Computed values

DFT-HSE06 predicts that Sn2LaKO6 in P4/mmm ((001) biaxial strain, ε∥ = +2.4%, ε⊥ = 0) has a theoretical smallest direct gap of 3.132 eV.
DFT-PBEsol gives Zn3Eu in Fm-3m a net magnetic moment of 1.69 μB/atom.
DFT-PBE predicts that In2ZnSe4 in I-4 ((001) biaxial strain, ε∥ = +2%, ε⊥ = 0) (remark: without LO-TO splitting) has a highest zone-center phonon frequency of 192 cm-1.
DFT-PBEsol gives VP2O7 in P21/c (-1.6% biaxial strain in the (001) plane) a largest spin moment on one atom of 0.802 μB, an energy relative to the unstrained cell of 2.722 meV/atom and a mean in-plane stress, positive in tension of -2.008 GPa.
DFT-PBEsol gives 2H-ZnSe ((0001) biaxial strain, ε = -1.5%) a mean electron effective mass of 0.10 m_e. When unstrained ZnSe (F-43m) is measured, the electron mass is 0.13 m_e.
SevenNet-l3i5 (machine-learned potential) gives Sn2ZrBa3O9 in P4/mmm a formation energy of -2.54 eV/atom.
PET-MAD-S 1.6 (machine-learned potential) gives BPO4 in P1 ((001) biaxial strain, ε = -1%) an energy relative to the unstrained cell of 1.053 meV/atom and a mean in-plane stress, positive in tension of -1.710 GPa.
DFT-PBE predicts that a 2D sheet of BiCl3 (in-plane uniaxial ε = -1.6%, ⊥ shortest lattice translation) has a mean distance to the nearest neighbour of 2.749 Å, a height between the outermost atoms of 3.142 Å, a shortest distance from Cl to its first shell of neighbours of 2.747 Å, a longest distance from Cl to its first shell of neighbours of 2.752 Å and a transverse strain in the plane of 0.972 %.
optB86b-vdW gives SnGe3TeSe3 in Pm (+2.4% biaxial strain in the (001) plane, other dimensions held) a mean electron effective mass of 0.27 m_e.
DFT-PBEsol gives AlIn3SbAs3 in P3m1 a formation energy of -0.16 eV/atom.
EAM (force field) predicts that D022 Al3Ta (+1% strain applied along the [001] axis) has a lowest optical phonon at the zone centre (negative if imaginary) of 108.0 cm⁻¹.
PET-MAD-S 1.6 (machine-learned potential) predicts that ordered NbSe0.5S0.5 in P-6m2 has a lowest optical phonon at the zone centre (negative if imaginary) of 135.3 cm⁻¹.
DFT-PBEsol gives Hg4Cd4Te7Se in P3m1 ((10-10) biaxial strain, ε = +1.6%) a volume of 34.2 Å³/atom.
DFT-PBEsol predicts that CrCsP2Se7 in C2 has a largest spin moment on one atom of 2.868 μB.
LAK gives NbTaLi2O6 in R3 a theoretical smallest direct gap of 4.170 eV.
DFT-PBEsol predicts that TiHfSr2O6 in Amm2 ((001) biaxial strain, ε = +1%) has an energy relative to the unstrained cell of 2.399 meV/atom and a mean in-plane stress, positive in tension of 3.160 GPa.
PET-OMat-S (machine-learned potential) predicts that Zr3C2 in P63/mmc (external pressure of 4 GPa) has a volume of 15.5 Å³/atom.
SevenNet-0 (machine-learned potential) predicts that ZnSnTeSe in R3m has a lowest optical phonon at the zone centre (negative if imaginary) of 25.49 cm⁻¹.
DFT-PBEsol predicts that Al2GaN3 in C222 ((100) biaxial strain, ε = +1%) (remark: doubtful) has a mean electron effective mass of 0.28 m_e.
DFT-r2SCAN predicts that SnHfSr2O6 in Fm-3m has a volume of 13.6 Å³/atom.
GFN1-xTB (tight binding) predicts that ordered W0.5Mo0.5Se2 in Pmmn (-3% strain applied along the [001] axis) has an energy relative to the unstrained cell of 8.587 meV/atom and a uniaxial stress, positive in tension of -4.919 GPa.
DFT-PBEsol gives Fe2BaS4 in P6322 a largest spin moment on one atom of 2.669 μB.
DFT-r2SCAN gives ThSb2 in P4/nmm (remark: without LO-TO splitting) a highest zone-center phonon frequency of 138 cm-1.
DFT (LDA) predicts that Cu5Cd3O8 in Imm2 has a net magnetic moment of 0.00 μB/atom.
DFT-r2SCAN gives ScTaO4 in Pnc2 (remark: without LO-TO splitting) a highest zone-center phonon frequency of 856 cm-1.
DFT-r2SCAN predicts that Ti2HfBa3O9 in P4/mmm (remark: doubtful) has a hole mass (harmonic mean over directions) of 1.186 m_e.
DFT-PBEsol predicts that MoTiC2 in P4/mmm has a volume of 10.0 Å³/atom.
GLLB-SC gives AlB3As4 in P-43m a theoretical smallest direct gap of 1.303 eV.
DFT-PBE predicts that hexagonal-diamond Ge in P63/mmc has an elastic constant C44 of 35.87 GPa, a Poisson's ratio (Hill average) of 0.206, a Vickers hardness (empirical estimate) of 6.590 GPa, a longitudinal speed of sound in a polycrystal of 4.847 km/s, a transverse speed of sound in a polycrystal of 2.950 km/s and an elastic Debye temperature of 336.1 K. Measurements on Ge (Fd-3m) find a longitudinal speed of sound of 5400 m/s (low frequency). Measurements on Ge (cubic, Fd-3m) find a Poisson's ratio of 0.278 and a transverse speed of sound of 3.2 km/s. Measurements on Ge (diamond cubic, Fd-3m) find a Debye temperature of 378 K (calorimetric, from low-temperature heat capacity). Measurements on Ge (diamond, Fd-3m) find a Knoop hardness of 780 kgf/mm² (300 K).
DFT-PBE gives In7Ni11Mn2Mg2 in C2/m a largest spin moment on one atom of 3.470 μB.
AM05 gives NbTaAl2O8 in Cm a theoretical smallest direct gap of 3.075 eV.
HSEsol gives Zn2CdTe3 in I-4m2 ([001], [110] shear strain component = +1.5%) a theoretical smallest direct gap of 1.874 eV.